Calculations on MnGeAs2 (I-42d) with revPBE+D3 yield a spin moment of Mn of 3.61 μB.
Calculations on β-tungsten oxide (W10O29) with vdW-DF3-opt2 yield a volume of 13.9 Å³ per atom. In the lab, it shows a volume of 13.67 Å³/atom (diffraction).
With LDA, we obtain for GaZrPd2 (Fm-3m) a volume of 15.7 Å³ per atom.
Calculations on orthorhombic RhLaO3 with rVV10 yield a formation energy of -2.35 eV per atom.
With MS2, we obtain for SnGa4Se7 (Pc) a lattice constant a of 7.631 Å, a lattice constant b of 6.735 Å, a lattice constant c of 13.130 Å and a cell angle β of 106.39 degrees. Measurements on it find a = 7.577, b = 6.666, c = 13.023 Å (293 K, X-ray diffraction, on the paper's own axes).
With LAK, we obtain for DyAs (Fm-3m) a volume of 25.3 Å³ per atom. When it is measured, the volume is 24.14 Å³/atom (diffraction).
Calculations on cubic BaSnO3 (Pm-3m) with rev-vdW-DF2 yield an elastic constant C33 of 272 GPa, an elastic constant C44 of 94.9 GPa and an elastic constant C66 of 94.9 GPa.
With HSE06+D3, we obtain for In3Lu5 (P6_3/mcm) a lattice constant a of 8.739 Å and a lattice constant c of 6.292 Å.